{"formula": "ideal β-cristobalite GeO2", "sg": "Fd-3m", "xc": "DFT (PBEsol)", "theoretical VBM–CBM gap [eV]": 2.82, "lab value": "GeO2 (amorphous): optical gap = 5.6 eV (absorption edge, fused glass)"}
{"formula": "B1 LiCl", "case": "-2% (001) biaxial strain", "xc": "GW (G₀W₀@LDA)", "theoretical VBM–CBM gap [eV]": 9.27, "lab value": "unstrained LiCl (NaCl structure, Fm-3m): band gap = 9.4 eV"}
{"formula": "α-NaOH", "xc": "HSE06@PBE", "theoretical VBM–CBM gap [eV]": 4.58}
{"formula": "Zn2SrP2", "sg": "P-3m1, No. 164", "xc": "PBE+D3(BJ)", "theoretical VBM–CBM gap [eV]": 0.80, "lab value": "band gap = 1.7 eV (powder, diffuse reflectance)"}
{"formula": "Nb2VGeSi5", "sg": "I4mm, No. 107", "case": "pressure: 3 GPa", "xc": "DFT (PBE)", "theoretical VBM–CBM gap [eV]": 0.00}
{"formula": "AlGa2PAs2", "sg": "P3m1, No. 156", "case": "+1% (0001) biaxial strain", "xc": "GW (G₀W₀@PBE)", "theoretical VBM–CBM gap [eV]": 1.30}
{"formula": "SnHfSr2O6", "sg": "P4/mmm, No. 123", "case": "pressure: 16 GPa", "xc": "PW91", "theoretical VBM–CBM gap [eV]": 3.51}
{"formula": "SnSi7", "sg": "Cm, No. 8", "case": "with the lattice vectors of SnGe7", "xc": "rSCAN", "theoretical VBM–CBM gap [eV]": 0.46}